First-principles data

Formula; Space group; Case; Functional; Remark; Result; expt.
osbornite (TiN); -; under biaxial strain of +1.2% in the (111) plane; r2SCAN-L; -; volume 9.7 A^3/atom; unstrained TiN (Fm-3m): volume 9.51 Å³/atom (diffraction)
α-PbO2; Pbcn; -1% uniaxial strain along [100]; DFT (LDA); -; "strain energy per atom 0.335 meV/atom; longitudinal stress in uniaxial tension (+) or compression (−) -0.821 GPa"; -
rhombohedral AlSiTe; No. 166; -; r2SCAN+rVV10; -; computed bandgap energy 1.15 eV; -
tetragonal Hf2MnIr; No. 139; -; DFT (LDA); -; computed bandgap energy 0.00 eV; -
trigonal CsTiO6Cl; No. 149; -; DFT (PBEsol); -; compression modulus 62 GPa; -
tetragonal MgCd3Te4; No. 121; -; DFT (LDA); doubtful: it includes the strain energy of another functional's geometry; ΔH_f -0.45 eV/atom; -
orthorhombic CCl2F2; No. 43; at 6 GPa; rVV10; without LO-TO splitting; ω_max(Γ) 1028 cm-1; -
orthorhombic I3F; No. 36; -; PBEsol+D3; -; ΔH_f -0.87 eV/atom; -
NaMoCl6; R-3; -; DFT (LDA); -; volume 22.2 A^3/atom; -
triclinic CdGaAlSSe3; No. 1; under biaxial strain of +2% in the (001) plane; hybrid DFT (HSE06); -; computed bandgap energy 2.83 eV; -
orthorhombic BeZn2SSe2; No. 44; -; DFT (r2SCAN); -; volume 19.8 A^3/atom; -
rhombohedral SnTiPtSe6; No. 146; -; DFT (LDA); doubtful: it relaxed to a cell whose proportions differ from the given one's by over 8%; ΔH_f -0.55 eV/atom; -